DFT results

As measured, LaInO3 (Pnma) has a volume of 13.97 Å³/atom (295 K, diffraction). HSE06+D3 predicts that orthorhombic lanthanum indate has a cell volume per atom of 13.6 Å³/atom.